EAM (force field) gives tetragonal AlAg6Co [P4/mmm, No. 123] a volume of 16.2 Å³/atom. DFT-PBEsol predicts that RuNiCo4 [C2/m] has a volume of 11.7 Å³/atom. DFT-HSE06 gives chalcopyrite AlAgS2 a volume of 21.4 Å³/atom. As measured, it has a volume of 20.80 Å³/atom (diffraction). DFT-PBEsol predicts that UHg2 [P6/mmm] has a volume of 21.9 Å³/atom. Measurements on it find a volume of 23.00 Å³/atom (diffraction). WC predicts that trigonal Al2In [P-3m1, No. 164] (biaxially strained by -2% in the (0001) plane) has a volume of 19.2 Å³/atom. DFT-PBEsol predicts that GaTi2C MAX phase (biaxially strained by +1.5% in the (11-20) plane) has a volume of 13.7 Å³/atom. MACE-MPA-0 (machine-learned potential) predicts that ZnTa2O6 [P42/mnm] has a volume of 11.9 Å³/atom. Experiment gives ZnTa2O6 (Pbcn) a volume of 11.32 Å³/atom (diffraction). DFT-PBEsol predicts that rhombohedral ZnCu2AuSc4 [R-3m, No. 166] has a volume of 17.5 Å³/atom. DFT-r2SCAN predicts that tetragonal Ni2ScB2C [I4/mmm, No. 139] has a volume of 10.0 Å³/atom. PET-OMAD-S (machine-learned potential) predicts that orthorhombic In2AlPdRh2Zr3 [Amm2, No. 38] (biaxially strained by -1% in the (001) plane) has a volume of 17.9 Å³/atom. HSE12s predicts that cubic Ru [Fm-3m, No. 225] has a volume of 13.1 Å³/atom. In experiments on Ru (P63/mmc), the volume is 13.57 Å³/atom (diffraction). MACE-MPA-0 (machine-learned potential) gives monoclinic Cd2MgTe3 [Cc, No. 9] (+1% [010] uniaxial strain) a volume of 36.2 Å³/atom. DFT-PBEsol predicts that tetragonal ScCs2I5 [P4/mmm, No. 123] (-0.75% [001] uniaxial strain) has a volume of 47.5 Å³/atom. PET-OMat-S (machine-learned potential) predicts that orthorhombic Al8Cu3CoRu4 [Amm2, No. 38] has a volume of 13.3 Å³/atom. DFT-PBEsol gives MgBePb4S6 [Cm] a volume of 23.8 Å³/atom. PET-OMat-S (machine-learned potential) gives α-Li3N (biaxially strained by +1.2% in the (0001) plane) a volume of 11.3 Å³/atom. Measurements on unstrained Li3N (P6/mmm) find a volume of 11.36 Å³/atom (diffraction). PET-OMAD-S (machine-learned potential) predicts that CuAu-ordered InCuS2 [P-4m2, No. 115] (biaxially strained by -0.8% in the (001) plane) has a volume of 20.7 Å³/atom. Experimentally, unstrained InCuS2 (I-42d) has a volume of 21.04 Å³/atom (diffraction). HISS predicts that trigonal Sc2C [P-3m1, No. 164] (under 8 GPa) has a volume of 16.6 Å³/atom. DFT (LDA) predicts that orthorhombic CH3Br [Cmc21, No. 36] has a volume of 11.2 Å³/atom. DFT-r2SCAN gives hexagonal InFe [P6/mmm, No. 191] (parallel (FM) spin order) a volume of 18.6 Å³/atom. DFT-PBEsol predicts that orthorhombic Co5Cr [Cmmm, No. 65] (remark: doubtful) has a volume of 10.3 Å³/atom. DFT-r2SCAN predicts that cubic SnHgSrBa [F-43m, No. 216] has a volume of 35.2 Å³/atom. DFT-r2SCAN predicts that Pt2In [P63/mmc] (-2% biaxial strain in the (0001) plane) has a volume of 16.5 Å³/atom. MACE-MPA-0 (machine-learned potential) predicts that β-quartz SiO2 (-1.2% [0001] uniaxial strain) has a volume of 14.0 Å³/atom. Experiment gives unstrained SiO2 (P6222) a volume of 13.23 Å³/atom (diffraction).